DFT results

According to PET-OMAD-S+D3(BJ) (machine-learned potential), AlN (F-43m) (-1.6% biaxial strain in the (001) plane) has an average volume per atom of 10.2 Å3/atom. Experimentally, unstrained AlN (P63mc) has a volume of 10.43 Å³/atom (diffraction).